[HSE06] Ba3Zn2Ge4, (110) film, about 8 Å thick (on the ordered crystal's own axes), with Mg for the outermost Zn: computed Eg = 0.00 eV
[r²SCAN] HfTiCo2Cu2Al2 (P-4m2), neutral Al-on-Cu antisite, 32-atom cell, from the pure elements: formation energy = -0.15 eV
[r2SCAN0] ordered Mg0.25Cd0.25Zn0.5Te0.25Se0.75 (Pm, monoclinic): computed Eg = 2.26 eV
[r²SCAN] Be2MgS3 (Cc, monoclinic): formation energy = -1.32 eV atom⁻¹
[r²SCAN] LaCsTe2 (R3m, rhombohedral): volume = 44.1 Å3/atom
[WC] ZnAuLaCa (F-43m, cubic), silver substituting for gold, on 1 of 8 sublattice sites (remark: doubtful: it includes the strain energy of another functional's geometry): substitution energy = 0.97 eV
[r²SCAN] Sc2S3 (scandium(III) sulfide) (C2/c, monoclinic), neutral vacant scandium site (site 2 of 2), simulation box of 30 atoms (remark: doubtful: the moment doesn't fit the electron count, so bands are partly filled on this k-mesh): total spin moment ms of the cell = 2.713 μB, highest spin magnetic moment among all atomic sites = 0.431 μB
[optPBE-vdW] Bi2PtSr6 (10-10) surface (P-62m, hexagonal), slab thickness = 7.6 Å: work function = 2.81 eV
[GW (G0W0@r2SCAN)] anatase titanium dioxide, phosphorus substituting for oxygen, on 1 of 20 sublattice sites: computed largest gap near EF = 1.900 eV, computed gap between the highest occupied and lowest unoccupied levels = 1.900 eV; vs experimental value: undoped TiO2 (anatase, I41/amd): band gap = 3.2 eV
[PBEsol] scheelite-type barium molybdate: volume = 16.4 Å3/atom; vs experimental value: volume = 16.67 Å³/atom (298 K, diffraction)
[r2SCAN+rVV10] CrTa2Se6 (C2/m, monoclinic), sheet, 2 ML: density of states N(E) averaged over approximately EF ± 0.2 eV = 0.289 states/eV per atom, spin polarisation near the Fermi level = -44.84 %, highest spin magnetic moment among all atomic sites = 2.930 μB
[r2SCAN+SOC] GaPd2Ba (Pmmn, orthorhombic): formation energy = -0.73 eV atom⁻¹